Crystal; Symmetry; System; experiment; Functional; Remark; Result
CuLa2RbSe4; Cmcm; -; -; r²SCAN; -; formation energy -1.83 eV/atom
pekovite (SrSi2B2O8); -; no spin; -; r²SCAN; -; calculated least direct gap 6.28 eV
Cs2SiP2; Ibam; temperature: 300; -; Boltzmann equation in PET-MAD, on a structure that the potential relaxed and DFT didn't; -; "mean lattice thermal conductivity at 300 K by the Boltzmann equation in a learned potential 1.95 W/(m K); lattice thermal conductivity in its best direction at 300 K by the Boltzmann equation in a learned potential 4.66 W/(m K); lattice thermal conductivity in its worst direction at 300 K by the Boltzmann equation in a learned potential 0.44 W/(m K); ratio of the best direction's lattice thermal conductivity to the worst's at 300 K by the Boltzmann equation in a learned potential 10.60; mean lattice thermal conductivity with one isotope of each element at 300 K by the Boltzmann equation in a learned potential 1.96 W/(m K); mean width of the phonons, as a share of their frequency, at 300 K by the Boltzmann equation in a learned potential 2.7 %"
potassium magnesium chloride; P4/mbm; -; -; r2SCAN+rVV10; -; formation energy -2.28 eV/atom
Hg2Y; P6/mmm; -; -; r2SCAN+rVV10; -; "density 11.61 g/cm³; energy above competing phases -19 meV/atom; cohesive energy 2.48 eV/atom; states at Fermi level 0.51 per eV per atom"
Ti8CO4; P-4m2; -; -; r2SCAN+rVV10, from the Fermi surface; -; mean plasma frequency 2.24 eV
LiMn2FeO6; R3; -; -; HSE; -; formation energy -1.72 eV/atom
Al2Sc3C2O2N; R-3m; -; -; r²SCAN; -; static dielectric constant 26.2
HgAsO3; P6_3/mcm; -; -; r2SCAN+rVV10; -; calculated least direct gap 2.15 eV
mercury indium selenide; I-4; -; volume = 28.00 Å³/atom (diffraction); r2SCAN+rVV10; -; volume 28.6 Å³/atom
Au4ThCs; P6/mmm; -; -; r²SCAN; -; "density 10.94 g/cm³; energy above competing phases 15 meV/atom; cohesive energy 3.96 eV/atom; states at Fermi level 0.58 per eV per atom"
RbGeICl2; Cm; -; -; r2SCAN+rVV10; without LO-TO splitting; highest zone-center phonon frequency 240 cm-1
alpha-tellurium dioxide; -; -; volume = 14.70 Å³/atom (diffraction); r2SCAN+rVV10; -; volume 14.6 Å³/atom
Ge3TeS2; Pnma; -; -; r²SCAN; -; formation energy -0.15 eV/atom
BaB2C5; C2; -; -; GGA-PBEsol; -; formation energy -0.20 eV/atom
MoTiS5; Pmn2_1; -; -; rev-vdW-DF2; -; formation energy -1.00 eV/atom
Ca2OF2; P-3m1; temperature: 300; -; r²SCAN; -; "lattice thermal conductivity in its best direction at 300 K by the Boltzmann equation in r2SCAN 5.88 W/(m K); mean lattice thermal conductivity with one isotope of each element at 300 K by the Boltzmann equation in r2SCAN 5.85 W/(m K); share of the heat-carrying phonons' scattering that is by four-phonon collisions at 300 K by the Boltzmann equation in r2SCAN 10 %; free path beyond which half of the heat is carried at 300 K by the Boltzmann equation in r2SCAN 10.8 nm"
ilmenite magnesium metastannate; -; -; -; HSE; -; net magnetic moment 0.00 μB/atom
NaRbF2; R-3m; -; -; HSE; -; calculated least direct gap 7.97 eV
half-Heusler NiMgSb; -; -; -; r²SCAN; -; "least plasma energy over polarisations 5.88 eV; share of sunlight that a flat surface absorbs 45 %; plasmonic quality −ε1/ε2 at 555 nm 0.00; reflectance at 555 nm 10 %; transmittance of daylight through a film 10 nm thick 76 %; contrast of the reflectance between polarisations at 555 nm 0 points"
BiCaI; P4/nmm; -; -; r2SCAN+rVV10; -; calculated band gap 0.00 eV
rhombohedral neodymium aluminum borate; -; -; -; DD-r2SCANH; 4f levels left out; excess of the least direct gap over the band gap by DD-r2SCANH 0.11 eV
TiTaOs2; Fm-3m; -; -; phonons alone in PBEsol, at 300 K; -; mean free path of electrons at 300 K 3.0 nm
Bi3Zr5Sb; P6_3/mcm; -; -; r²SCAN; -; net magnetic moment 0.00 μB/atom